First-principles data

Compound	Symmetry	Case	expt.	Functional	Remark	Result
Ag2CdSiTeS3 (111)	Cm, no. 8	-	-	r2SCAN+rVV10	-	surface energy γ 0.5 J/m²
spinel CoMn2O4	-	-	-	r2SCAN+U, with HSE06's ε∞	-	max. Gamma-point phonon frequency (incl. LO/TO splitting) 722 cm^-1
PrSn2	Cmmm	(170) surface	-	DFT-r2SCAN	perhaps lowered by a distortion	surface energy γ 0.6 J/m²
In2SnSe	I-42d, no. 122	-	-	DFT-r2SCAN	-	density ρ 5.35 g cm⁻³; formation energy ΔE_cp relative to the most competing phases 35 meV/atom; atomisation energy per atom 2.96 eV atom⁻¹; N(E_F) 0.00 per eV per atom
Cd3BeS4	Pmn21, no. 31	-	-	DFT-r2SCAN	-	volume per atom 22 Å3/atom
CaCu2SiTe3S	Cm, no. 8	-	-	DFT-HSE06	-	calculated minimum direct band gap 1.97 eV; bandgap calculated with spin–orbit coupling (SOC) 1.76 eV
PbAu3O6	R-3	temperature: 300	-	DFT-r2SCAN	-	LTC in the direction of easiest heat flow at 300 K from the phonon Boltzmann equation at the r2SCAN level 3.07 W m-1 K-1; Tr(κ_L)/3 of the isotopically pure material at 300 K (BTE, r2SCAN functional) 2.31 W m-1 K-1; r2SCAN BTE 4ph share of heat-carrying phonon scattering at T = 300 K 10.0 %; r2SCAN BTE mean free path Λ_50 at 50% thermal conductivity accumulation at 300 K 13.4 nm; r2SCAN phonon thermal conductivity in the a direction at 300 K from Boltzmann transport theory 1.93 W m-1 K-1; lattice thermal cond. κ_latt ∥ b (T = 300 K, r2SCAN, Boltzmann eq.) 1.93 W m-1 K-1
ScRh4In3	I4/mmm	(116) surface	-	r2SCAN+rVV10	-	surface energy γ 1.9 J/m²
As	R-3m, no. 166	-	As (A7, R-3m): density = 5.72 g/cm³ (298 K)	DFT-r2SCAN	-	density ρ 4.37 g cm⁻³; formation energy ΔE_cp relative to the most competing phases -3 meV/atom; atomisation energy per atom 2.87 eV atom⁻¹
CuZn2GaS4	I-42m	(101) surface	-	DFT-r2SCAN	-	surface energy γ 0.6 J/m²
NaAg3HfTe4	P-43m	-	-	DFT-HSE06	-	calculated band gap 2.5 eV
CaBi2Se4	Pnma	-	-	G0W0 with spin-orbit coupling	-	calculated band gap 1.2 eV
V2O3(SO4)2	C2/c	-	V2O3(SO4)2 (P21/c): volume = 13.47 Å³/atom (diffraction)	r2SCAN+rVV10	-	volume per atom 12 Å3/atom
Sc2SnTe4	Pnma, no. 62	-	-	DFT-HSE06	-	calculated band gap 1.1 eV
Cu2MgSiTeS3	Cm, no. 8	-	-	DFT-r2SCAN	-	r2SCAN phonon thermal conductivity in the a direction at 300 K from Boltzmann transport theory 4.70 W m-1 K-1; lattice thermal cond. κ_latt ∥ b (T = 300 K, r2SCAN, Boltzmann eq.) 4.69 W m-1 K-1; phonon thermal conductivity along the c axis at 300 K from r2SCAN Boltzmann transport calculations 4.41 W m-1 K-1; r2SCAN BTE mean free path Λ_50 at 50% thermal conductivity accumulation at 300 K 110.8 nm; Tr(κ_L)/3 of the isotopically pure material at 300 K (BTE, r2SCAN functional) 4.52 W m-1 K-1; 4ph share of heat-carrying phonon scattering at T = 300 K in r2SCAN 12.7 %
La3As2Te	C2/m, no. 12	spin-orbit: if heavy	-	the Boltzmann equation for a metal (on r2SCAN's electron-phonon coupling, with PBEsol's spin-orbit correction)	-	r2SCAN electron-phonon resistivity at 300 K, SOC-corrected where applicable 25.90 μΩ-cm; minimum over directions of the phonon-limited resistivity ρ at 300 K (r2SCAN, with SOC correction if any) 25.20 μΩ-cm; ratio of worst-direction to best-direction resistivity in r2SCAN, after any SOC correction 1.06; electron mean free path λ at 300 K (r2SCAN, with any SOC correction) 10.6 nm; r2SCAN Drude scattering time τ of electrons at 300 K, including any SOC correction 16.2 fs; ρ(300 K) for 8 nm × 8 nm wire (r2SCAN, SOC-corrected where applicable) 58.2 μΩ-cm